DFT results

r2SCAN gives wolframite-type MgWO<sub>4</sub> in P2/c a volume of 10.9 Å³ per atom. When it is measured, the volume is 10.98 Å³/atom (diffraction).
PET-OMAD-S (machine-learned potential) predicts that Hg<sub>2</sub>BiSbAs<sub>2</sub> in Pm (1 + 1 superlattice) has a volume of 26.7 Å³ per atom.
MS0 gives post-perovskite MgGeO3 in Cmcm an onset of strong absorption (10 per μm) of 5.094 eV, a reflectance at 589 nm of 10.22 %, a refractive index at 589 nm of 1.940, an extinction coefficient at 589 nm of 0.000, a refractive index at 193 nm of 2.227 and an extinction coefficient at 193 nm of 0.281. In experiments on MgGeO3 (phase not stated), the refractive index is 1.755 (at 589 nm, middle principal value).
RPA@r²SCAN gives TiTaRuCo3 in R3m a formation energy of -0.18 eV per atom.
MS0 predicts that MnCu<sub>4</sub>ZnAl<sub>2</sub> in P4/mmm has a density of states within about 0.4 eV of the Fermi level of 0.332 states/eV per atom, a spin polarisation near the Fermi level of -21.71 % and a largest spin moment on one atom of 3.676 μB.
BEEF-vdW gives ZrTiIr6 in Fm-3m (1 + 1 superlattice) a density of states within about 0.4 eV of the Fermi level of 0.758 states/eV per atom.
SCAN gives TiNbNi2Cu2 in P-3m1 a density of states within about 0.4 eV of the Fermi level of 0.863 states/eV per atom.
HSE03 predicts that K2Au4AsP in Pc (2 + 2 superlattice) has a calculated band gap of 1.04 eV.